GdPt2 (Fd-3m); optB88-vdW; mean atomic volume: 19 Å3/atom [measured: volume = 18.54 Å³/atom (diffraction)]
orthorhombic NaInTe2O6 (Pbca); rVV10; mean atomic volume: 16 Å3/atom [measured: volume = 14.96 Å³/atom (298 K, diffraction)]
RhPb (P6/mmm); PBE0; mean atomic volume: 21 Å3/atom [measured: volume = 20.61 Å³/atom (diffraction)]
CsLu7Se11 (Cmce); DFT-PBEsol; mean atomic volume: 28 Å3/atom [measured: volume = 28.19 Å³/atom (293 K, diffraction)]
Cu2Sb (P4/nmm); DFT-r2SCAN; mean atomic volume: 16 Å3/atom [measured: volume = 16.28 Å³/atom (diffraction)]
rock-salt EuTe; DFT-PBEsol; mean atomic volume: 32 Å3/atom [measured: volume = 35.68 Å³/atom (diffraction)]
monazite-type SrSeO4; vdW-DF3-opt2; mean atomic volume: 15 Å3/atom [measured: volume = 14.52 Å³/atom (diffraction)]
IrO2 (P42/mnm); optB86b-vdW; mean atomic volume: 11 Å3/atom [measured: volume = 10.68 Å³/atom (diffraction)]
Mn2Al3Si3O11(OH)3 (P21/m); PBE+U; mean atomic volume: 9 Å3/atom [measured: volume = 9.33 Å³/atom (diffraction)]
Cs2HgSn3S8 (P212121); DFT-HSE06; mean atomic volume: 34 Å3/atom [measured: volume = 30.25 Å³/atom (293 K, diffraction)]
spinel Cr2MnS4 (Fd-3m); BEEF-vdW; mean atomic volume: 19 Å3/atom [measured: volume = 18.45 Å³/atom (diffraction)]
D022 Al3Ta; BEEF-vdW; mean atomic volume: 16 Å3/atom [measured: volume = 15.75 Å³/atom (293 K, diffraction)]
NaH3Se2O6 (P21/c); r2SCAN+D3; mean atomic volume: 12 Å3/atom
PbBi2S4 (Pnma); SCAN (remark: it relaxed far from the starting structure); mean atomic volume: 26 Å3/atom [measured: volume = 24.86 Å³/atom (diffraction)]
orthorhombic KCN (Pmmn); r2SCAN+rVV10; mean atomic volume: 22 Å3/atom
OsO4 (C2/c); MS2; mean atomic volume: 17 Å3/atom [measured: OsO4 (C2): volume = 16.43 Å³/atom (diffraction)]